Q: What does rev-vdW-DF2 give for Nb2Mo2SSe7 in P3m1, #156?
A: The unit cell dimension a is 3.362 angstrom, the unit-cell edge length c is 25.64 angstrom, the density is 6.370 g/cm^3 and the mean NN distance is 2.551 angstrom.

Task: estimate the MACE-MPA-0 (machine-learned potential) result for LiMg6InO8 (lithium magnesium indium oxide) in P4/mmm, #123 (+0.75% biaxial strain in the (110) plane).
Answer: E_strained − E_unstrained 1.145 meV per atom and ⟨σ_∥⟩ (tension positive) 2.392 GPa

Q: What does SevenNet-0 (machine-learned potential) give for MgZn3O4 (magnesium zinc oxide) in Cm, #8 (+1% uniaxial strain along [001])?
A: The E_strained − E_unstrained is 0.435 meV per atom and the uniaxial stress (tension positive) is 1.139 GPa.

Task: estimate the vdW-DF result for SnGeS2 in Pmn21.
Answer: calculated minimum direct band gap 1.353 eV

Q: What does r2SCAN give for HfTi2VO8 in Pmmm (+3.6% shear strain between [010] and [001])?
A: The net magnetization is 0.08 μB/atom.

Q: What does PET-MAD-S 1.6 (machine-learned potential) give for Pt4SiGe3 in Pm (+0.5% biaxial strain in the (100) plane)?
A: The average volume per atom is 16.2 Å^3/atom.

Q: What does PBE give for SnSi2 (tin silicide) in C2/m, #12?
A: The closest interatomic contact involving tin is 2.597 angstrom.

Task: estimate the rVV10 result for Zr2CH in R-3m, #166.
Answer: average volume per atom 13.0 Å^3/atom

When SrTiO3 (Pm-3m) is measured, the band gap is 3.26 eV (an indirect gap, at a low temperature, by optical absorption, on a single crystal).
Q: What does PBE0 give for SrTiO3 (strontium titanium oxide) in Amm2, #38?
A: The calculated bandgap energy is 4.13 eV.

Task: estimate the PBE result for TiTaW2Mo4 in R-3m (remark: doubtful: it includes the strain energy of another functional's geometry).
Answer: formation energy -0.12 eV per atom

Q: What does CHGNet 0.3.0 (machine-learned potential) give for SnWO5 (tin tungsten oxide) in I4mm, #107 (at 10 GPa) (remark: doubtful: it relaxed to a cell whose proportions differ from the given one's by over 8%)?
A: The average volume per atom is 16.7 Å^3/atom.

Experiment gives BaZrO3 (Pm-3m) a smallest direct gap of 4.86 eV (cubic perovskite, UV-visible transmittance).
Q: What does HSE06@PBE give for cubic BaZrO3 in Pm-3m?
A: The calculated minimum direct band gap is 5.316 eV.